Computed values

According to DFT-LDA, the Cl_S defect (site 2 of 3) in Zr₂Sn₂S₅Se₃ (Cm, monoclinic) (1 out of 10) has a substitution energy E_sub of -1.09 eV. At the RPBE level, the neutral Srᵢ defect in BaSrHf₂O₆ (Cmmm, orthorhombic) (30 atoms per supercell) shows a computed maximum bandgap in the neighbourhood of the Fermi energy of 3.455 eV and a computed electronic gap between occupied and empty levels of 0.000 eV. At the GGA-PBEsol level, ordered Hf₀.₅Zr₀.₅O₂ (P2₁/m, monoclinic) shows an E_form of -3.53 eV/atom. According to MACE-MPA-0+D3(BJ) (machine-learned potential), a free-standing 2D crystal of WMoS₂Se₂ (Cm, monoclinic) (2-layer stack) has a cleavage energy of 0.51 J/m². According to GGA-PBE, SiC (Pm) has an E_form of 0.44 eV/atom. In experiments on SiC (phase not stated), the formation enthalpy is -65.3 kJ/mol, or -0.338 eV/atom (298 K). According to GGA-PBE, Ti₄Al₂CN (112̄0) (P3̄m1, trigonal) (t_film = 6.1 Å) has a ⟨dNN⟩ of 2.198 Å, a slab thickness d between the centres of the outermost atoms of 4.492 Å and a shortest interatomic distance d_min of 1.937 Å. At the GGA-PBEsol level, L12 Fe₃Pt (111) (t_film = 6.4 Å) shows a net magnetic moment μ of 2.21 Bohr magnetons per atom. According to DFT-LDA, B substituting for C (site 4 of 4) in Si3C2 (R3m) (6.25% B) has a DOS within ~0.4 eV of EF of 0.168 states/eV per atom. At the DFT-LDA level, WMoGeSi₃ (010) (Amm2, orthorhombic) (t_film = 9.1 Å) shows a DOS within ~0.2 eV of EF of 0.485 states/eV per atom. According to GGA-PBEsol, the (100) surface of HfTiGeSi3 (C2) (4.3 Å film) has a ⟨dNN⟩ of 2.494 Å, a slab thickness d between the centres of the outermost atoms of 2.412 Å and a shortest interatomic distance d_min of 2.418 Å. According to GGA-PBEsol, the neutral V_Ag defect in AgHF₂ (R3̄m, rhombohedral) (relative to the pure elements, supercell of 52 atoms) (remark: doubtful: it includes the strain energy of another functional's geometry) has an energy of formation of 0.48 eV. According to GGA-PBE, HfSnSiGeO8 (Cmm2) has a bulk modulus B0 of 212 GPa. At the MACE-MPA-0 (machine-learned potential) level, Co₃Au (Pm3̄m, cubic) shows a G_VRH of 83.72 GPa, a Hill Young's modulus EH of 217.5 GPa, a stiffness matrix element C11 of 251.9 GPa, a stiffness matrix element C12 of 144.1 GPa, a stiffness matrix element C44 of 112.5 GPa and a Poisson's ratio νH in the Hill approximation of 0.299. According to MEAM (force field), FePd (R3̄m, rhombohedral) has a G_VRH of 47.57 GPa, a Hill Young's modulus EH of 130.5 GPa, a stiffness matrix element C11 of 292.7 GPa, a stiffness matrix element C12 of 161.7 GPa, a stiffness matrix element C13 of 114.7 GPa and a stiffness matrix element C33 of 203.1 GPa. At the DFT-LDA level, a free-standing 2D crystal of HfSSe shows an ionisation energy of 6.00 eV. According to GGA-PBE, the (11-20) surface of ZnGeN2 (P3m1) (9.5 Å film) has an ionisation energy of 5.08 eV. At the PET-OMat-S (machine-learned potential) level, ordered NiGe₀.₅Si₀.₅ (Pmn2₁, orthorhombic) shows a G_VRH of 56.29 GPa and a Hill Young's modulus EH of 149.9 GPa. According to GGA-PBEsol, Be₄HfTi₃Si₄ (P2/m, monoclinic) has a DOS within ~0.4 eV of EF of 0.279 states/eV per atom. According to HSE06@PBE, a (11-20) film of GaAl2Sb3 (about 9 Å thick ({110} on the underlying cubic axes), with As for the outermost Sb) has a computed band gap Eg of 1.36 eV. At the GGA-PBE level, Fe₂CoCu (Pmmm, orthorhombic) shows a lowest zone-center optical phonon frequency (negative if imaginary) of 130.1 1/cm. According to GGA-PBEsol, the (100) surface of ZrTiO4 (Pmn21) (3.9 Å film) has a computed direct band gap of 4.252 eV. Measurements on bulk ZrTiO4 (alloy, Pbcn) find a band gap of 3.65 eV (diffuse reflectance at room temperature). At the GGA-PBEsol level, Pt₃Pd₂ (C2/m, monoclinic) shows a volume per atom of 14.8 A^3/atom. At the GGA-PBE level, AlCu₂InO₄ (112̄0) (P3̄m1, trigonal) (t_film = 7.8 Å) shows an electron affinity of 4.25 eV. At the rev-vdW-DF2 level, FeBr₃ (R3̄, rhombohedral) shows a largest local magnetic moment (spin contribution) of 3.567 Bohr magnetons. Experimentally, it has an ordered moment of 4.9 μB (single crystal, for Fe, 4.8 K, single-crystal neutron diffraction).